[DFT (r2SCAN)] N16W3Y6Zr3 in Pm, #6: E_form = -1.5 eV/atom
[r2SCAN+rVV10] ThCr2Si2-type As2Ni2Sm: E_form = -0.9 eV/atom
[r2SCAN+rVV10] DySi3O in P-3m1: E_form = -1.5 eV/atom
[DFT (r2SCAN)] B6LaLuW in Pbam, #55: E_form = -0.6 eV/atom
[DFT (r2SCAN)] Mn3O8Ta2 in I41/a, #88: E_form = -2.6 eV/atom
[r2SCAN+rVV10] C2HfN4 in P21/c, #14: E_form = -0.6 eV/atom
[DFT (r2SCAN)] BaBeSe4Si in Ama2, #40: E_form = -1.2 eV/atom
[DFT (r2SCAN)] VFe2Al3 in P-3m1: E_form = -0.2 eV/atom
[optB86b-vdW] Po2Te in C2, #5: E_form = 0.0 eV/atom
[DFT (r2SCAN)] AgNbO6PbZr in R3, #146: E_form = -2.4 eV/atom
[hybrid DFT (HSE06)] K2PbUO6 in Fm-3m: E_form = -2.2 eV/atom
[DFT (r2SCAN)] AlFeRhTi in P4/nmm, #129: E_form = -0.8 eV/atom
[DFT (r2SCAN)] LaLiO6Pt2 in Pmn21, #31: E_form = -1.6 eV/atom
[DFT (r2SCAN)] LaNaPb4Se6 in I41/amd, #141: E_form = -1.1 eV/atom
[r2SCAN+rVV10] CdCsRbSe4Si in Pca21, #29: E_form = -1.0 eV/atom
[DFT (r2SCAN)] B10Ta4Ti in C2/m, #12: E_form = -0.8 eV/atom
[r2SCAN+U] AsFeO4 in P2/c, #13: E_form = -1.5 eV/atom; vs observed: AsFeO4 (P21/c): formation enthalpy -899 kJ/mol (298.15 K, calorimetry)
[rev-vdW-DF2] ordered SiAs0.5P0.5 in P-6m2, #187: E_form = -0.1 eV/atom
[DFT (r2SCAN)] AlO6TeY in P-31c, #163: E_form = -2.6 eV/atom
[DFT (r2SCAN)] Ba2LaAuO6 in C2/m: E_form = -2.3 eV/atom
[r2SCAN+rVV10] F8OS in Cm, #8: E_form = -1.4 eV/atom
[hybrid DFT (HSE06)] MgN2Sn in Cmmm, #65: E_form = -0.3 eV/atom
[DFT (r2SCAN)] Ge3In3Li2 in Imm2, #44: E_form = -0.2 eV/atom
[HSE06+D3] Ba3Cu2O6 in Cmmm, #65: E_form = -1.8 eV/atom
[DFT (r2SCAN)] W5B4C3 in P-6m2: E_form = -0.3 eV/atom
[DFT (r2SCAN)] AsHgP in I212121, #24: E_form = 0.0 eV/atom
[r2SCAN+rVV10] Bi2CsLiMg3Se in Aem2, #39: E_form = -0.8 eV/atom
[DFT (r2SCAN)] BiCsS2 in C2/c, #15: E_form = -0.9 eV/atom
[DFT (r2SCAN)] BMoO3 in P-62c, #190: E_form = -2.1 eV/atom
[r2SCAN+rVV10] AlTeI in Pnma: E_form = -0.6 eV/atom
[r2SCAN+rVV10] ordered InAs0.5P0.5 in P3m1, #156: E_form = -0.3 eV/atom
[DFT (r2SCAN)] B4CoMn3 in Pm, #6: E_form = -0.4 eV/atom